Computed values

Task: estimate the LDA result for the (001) surface plane of GeSi$_3$O$_8$ (space group Immm) (d$_{slab}$ = 9.1 Å).
Answer: ionization potential 7.79 eV

Task: estimate the PET-OMat-S (machine-learned potential) result for Cd$_5$ZnP$_2$Bi$_2$ (space group Cmmm).
Answer: shear modulus (Hill average) 6.80 GPa, Young's modulus (Hill average) 19.01 GPa, highest zone-centre vibration of the computed cell 377.1 cm⁻¹, Poisson's ratio (Hill average) 0.398, longitudinal speed of sound in a polycrystal 2.514 km/s and transverse speed of sound in a polycrystal 1.037 km/s

Q: What does GGA-PBE give for a neutral Sn vacancy (site 2 of 2) in Sn$_2$CdMgO$_6$ (space group Cm) (30-atom host supercell)?
A: The mean outward shift of the defect site's first shell of neighbours is 0.283 Å and the largest shift of a host atom is 0.440 Å.

Q: What does GGA-PBEsol give for the (10$\bar{1}$0) surface plane of 1T-lithium titanium disulfide (d$_{slab}$ = 8.8 Å)?
A: The mean distance to the nearest neighbour is 2.398 Å, the distance between the film's outermost nuclei is 7.835 Å and the shortest distance between two atoms is 2.279 Å.

Task: estimate the GGA-PBE result for a neutral W-on-S antisite in a sheet of tungsten disulfide (36-atom host supercell) (remark: doubtful).
Answer: ionization potential 4.83 eV

Q: What does LDA give for Zn$_2$BaAs$_2$ (space group Pnma)?
A: The lattice constant a is 9.734 Å, the lattice constant b is 4.189 Å, the lattice constant c is 10.65 Å, the density is 6.393 g/cm³, the mean distance to the nearest neighbour is 2.612 Å and the shortest distance between two atoms is 2.453 Å.
Measurements on it find a = 10.01, b = 4.246, c = 10.91 Å (diffraction, on the paper's own axes).

Task: estimate the GGA-PBE result for a neutral W-on-Mo antisite (site 3 of 3) in Mo$_3$WSeTe$_7$ (space group P3m1) (pure-element reservoirs, 36-atom supercell) (remark: doubtful: it includes the strain energy of another functional's geometry).
Answer: defect formation energy 0.50 eV

Q: What does RPBE give for an Al-for-Zn substitution (site 1 of 2) in Ga$_2$Zn$_3$Ag$_3$ (space group Amm2) (1 out of 12)?
A: The density of states within about 0.4 eV of the Fermi level is 0.253 states/eV per atom.

Task: estimate the r²SCAN result for the (001) surface plane of rock-salt yttrium nitride (d$_{slab}$ = 14.6 Å).
Answer: mean distance to the nearest neighbour 2.384 Å, distance between the film's outermost nuclei 12.13 Å and shortest distance between two atoms 2.345 Å

Task: estimate the GGA-PBE result for a neutral Li-on-Ag antisite in Ag$_2$Li (space group P$\bar{3}$m1) (supercell size: 27 atoms, chemical potential limit: Li-rich) (remark: doubtful).
Answer: defect formation energy -0.48 eV

Q: What does revPBE give for the (110) surface plane of zinc-blende SiGe (slab thickness 9.8 Å, H-passivated)?
A: The calculated smallest direct gap is 1.145 eV.

Task: estimate the GGA-PBEsol result for the (11-20) surface of wurtzite MgO (space group P63mc) (6.6 Å film).
Answer: ionization potential 5.70 eV
In the lab, MgO (Fm-3m) shows an ionisation energy of 9.1 eV (UPS).

Q: What does PW91 give for Mn$_2$CaSe$_4$ (space group Fd$\bar{3}$m) (remark: not the ground state)?
A: The density of states within about 0.4 eV of the Fermi level is 0.528 states/eV per atom, the spin polarisation near the Fermi level is 76.33 % and the largest spin moment on one atom is 3.696 μB.

Task: estimate the GGA-PBEsol result for a neutral O vacancy (site 2 of 2) in tungsten trioxide (space group P4/mmm) (biaxially strained by -1% in the (001) plane, cell of 32 atoms) (remark: doubtful).
Answer: net spin moment of the cell 0.319 μB and largest spin moment on one atom 0.060 μB

Q: What does PET-OMAD-S+D3(BJ) (machine-learned potential) give for tantalum(V) nitride (space group Cmcm)?
A: The energy of formation is -1.18 eV per atom.
In the lab, Ta3N5 (Cmcm) shows a formation enthalpy of -849.8 kJ/mol (powder, high-temperature oxide melt drop solution calorimetry).

Task: estimate the revPBE+D3(BJ) result for the (110) surface plane of InAu (space group P4/mmm) (d$_{slab}$ = 7.8 Å) (remark: doubtful).
Answer: density of states within about 0.2 eV of the Fermi level 0.312 states/eV per atom

Q: What does GGA-PBE give for L21 AlAu$_2$Mn?
A: The density of states within about 0.2 eV of the Fermi level is 0.387 states/eV per atom, the mean Fermi velocity is 8.177 10⁵ m/s, the spin polarisation near the Fermi level is -27.47 % and the largest spin moment on one atom is 3.930 μB.

Task: estimate the SevenNet-l3i5 (machine-learned potential) result for WNb$_2$CN$_2$ (space group Amm2).
Answer: bulk modulus 305 GPa

Q: What does MACE-MPA-0 (machine-learned potential) give for Zr$_4$Hf$_8$Lu$_3$Y (space group P$\bar{6}$m2)?
A: The elastic constant C44 is 39.17 GPa, the highest zone-centre vibration of the computed cell is 116.5 cm⁻¹, the energy of mixing from LuHf2Zr and YHf2Zr in the P-6m2 structure is 0.454 meV/atom, the Poisson's ratio (Hill average) is 0.282, the longitudinal speed of sound in a polycrystal is 3.566 km/s and the transverse speed of sound in a polycrystal is 1.965 km/s.

Task: estimate the LDA result for rock-salt rubidium hydride.
Answer: volume 24.4 Å³ per atom
When RbH (Fm-3m) is measured, the volume is 27.50 Å³/atom (diffraction).

Q: What does vdW-DF-cx give for a neutral Mo vacancy in WMoS4 (space group R3m) (24-atom cell, from the pure elements) (remark: doubtful: it includes the strain energy of another functional's geometry)?
A: The defect formation energy is 6.80 eV.

Q: What does SevenNet-0 (machine-learned potential) give for the (010) surface of In2AlAs2Sb (space group Imm2) (4.3 Å film)?
A: The surface energy is 0.35 J/m².

Task: estimate the LDA result for Mg substituting for Al (site 1 of 2) in CdAl2S4 (space group I-4) (1 in 10).
Answer: substitution energy 1.58 eV

Task: estimate the r2SCAN+rVV10 result for an In-for-Ga substitution in D019 GaTi$_3$ (1 out of 6).
Answer: substitution energy 0.82 eV

Task: estimate the LDA+U result for ZnMgSr$_4$N$_4$ (space group Cmmm).
Answer: volume 18.5 Å³ per atom

Q: What does GGA-PBEsol give for the (11$\bar{2}$0) surface plane of In$_2$PAs (space group P3m1) (d$_{slab}$ = 4.2 Å)?
A: The electron affinity is 3.64 eV.

Q: What does GGA-PBE give for the (110) surface plane of SnPb$_4$MgS$_6$ (space group P2/m) (d$_{slab}$ = 7.2 Å)?
A: The ionization potential is 5.07 eV.

Task: estimate the GGA-PBEsol result for a neutral Se vacancy (site 2 of 2) in Pb$_2$SSe (space group P2/m) (24-atom host supercell).
Answer: mean outward shift of the defect site's first shell of neighbours -0.104 Å and largest shift of a host atom 0.128 Å

Task: estimate the HSE06@PBE result for a nanosheet of CaAsTe$_3$ (space group R$\bar{3}$) (2-layer).
Answer: calculated band gap 1.41 eV

Task: estimate the GGA-PBE result for the (100) surface plane of Zn$_2$CdTe$_3$ (space group I$\bar{4}$m2) (d$_{slab}$ = 6.6 Å).
Answer: ionization potential 5.11 eV

Task: estimate the PET-MAD-S 1.6 (machine-learned potential) result for Ag (space group Fm-3m).
Answer: volume 17.5 Å³ per atom
As measured, it has a volume of 17.06 Å³/atom (diffraction).

Q: What does r²SCAN give for NiCo$_3$O$_6$ (space group R3) (remark: doubtful: it includes the strain energy of another functional's geometry)?
A: The energy of mixing from Ni2O3 and Co2O3 in the R-3c structure is 11.62 meV/atom.